First-principles data

ScSbNi2O6 (#146)
functional: HSE06
remark: not the ground state
calculated Eg: 4.24 eV

TiSi2-type RuAl2, biaxially strained by -2% in the (001) plane
functional: N12-SX
calculated Eg: 0.62 eV
experiment: unstrained RuAl2 (Fddd): band gap = 0.3 eV (polycrystal, 95% dense, Arrhenius fit of resistivity above 500 K)

GaSb, applied [110]–[001] shear of +0.75%
functional: mBJ
calculated Eg: 0.78 eV
experiment: unstrained GaSb (cubic, F-43m): band gap = 0.7 eV (300 K)

In2AsN (P4/mmm)
functional: AM05
calculated Eg: 0.00 eV

SrPbHf2O6 (Imm2), +1% uniaxial strain along [001]
functional: HSE06
calculated Eg: 4.61 eV

MoAl4 (#87)
functional: r2SCAN+SOC
calculated Eg: 0.00 eV

BiS2 (#2)
functional: PBEsol
calculated Eg: 0.94 eV
experiment: BiS2 (monoclinic high-pressure phase, C2/m): band gap = 1.1 eV (powder, UV-Vis-NIR spectroscopy)

Nb4CN (#119)
functional: HSE06
calculated Eg: 0.00 eV

Pb8Si7C (#160), constrained to the Sn8Si7C lattice
functional: HISS
calculated Eg: 0.00 eV

Ti2Nb2SeS (Imma)
functional: HSE06+D3(BJ)
calculated Eg: 0.00 eV

RuCoAl2 (#65)
functional: r2SCAN+rVV10
calculated Eg: 0.00 eV

Li (#229)
functional: AM05
calculated Eg: 0.00 eV
experiment: band gap = 0 eV (bcc, a metal, no gap)

Sc5InAlN7 (#160)
functional: HSE06
calculated Eg: 1.59 eV

NaGeCl3 (#161), biaxially strained by +0.75% in the (0001) plane
functional: LDA
calculated Eg: 3.70 eV

BaPt2Cu2 (#139)
functional: AM05
calculated Eg: 0.00 eV

Ag2AlBS4 (#82)
functional: LDA
calculated Eg: 1.84 eV

Li3ReO4 (#121), at p = 10 GPa
functional: HSE06
calculated Eg: 1.75 eV

VPt (#11)
functional: HSE06
calculated Eg: 0.00 eV

LaNi2P2 (I4/mmm), +1% biaxial strain in the (001) plane
functional: r2SCAN+SOC
calculated Eg: 0.00 eV
experiment: unstrained LaNi2P2 (I4/mmm): band gap = 0 eV (metallic, no gap)

Sr2Ta2O7 (Cmcm), +1.12% shear strain between [100] and [001]
functional: GW (G0W0@PBEsol)
calculated Eg: 4.66 eV
experiment: unstrained Sr2Ta2O7 (Cmcm): band gap = 4.6 eV

Al4PAs2Sb (#111), +2.4% uniaxial deformation along [110], cell otherwise fixed
functional: HSE06
calculated Eg: 1.23 eV

TaWMo2As4 (Amm2), on the lattice of TaWMo2P4
functional: HSEsol+SOC
calculated Eg: 0.00 eV

Cd3Mg2Se5 (#160), applied [1-100]–[11-20] shear of +2.4%
functional: HSE06
calculated Eg: 1.88 eV

In3GaTe2SeS (#8), applied [001]–[010] shear of +6.75%
functional: HSE06+D3(BJ)
calculated Eg: 1.10 eV

Ga2SiS (#122), under uniaxial strain of +2% in the [100] direction
functional: LDA
calculated Eg: 1.25 eV

CsZnP (#194)
functional: rSCAN
calculated Eg: 0.67 eV

Ru3As7P5 (#1), under uniaxial strain of +2% in the [010] direction
functional: HSE06
calculated Eg: 1.43 eV

VIrGa (#189)
functional: PBEsol
calculated Eg: 0.00 eV

GaN (#136)
functional: WC
calculated Eg: 1.84 eV
experiment: GaN (wurtzite, P63mc): band gap = 3.4 eV (optical)

SnGeSi (P3m1), +2% biaxial strain in the (0001) plane, other dimensions held
functional: revTPSS
calculated Eg: 0.00 eV

defect chalcopyrite CdAl2Se4 (I-4)
functional: Hartree-Fock
calculated Eg: 8.95 eV
experiment: band gap = 3.08 eV (13 K, optical energy gap)

Na3As-type Li3P
functional: GW (G0W0@PBEsol)
calculated Eg: 1.46 eV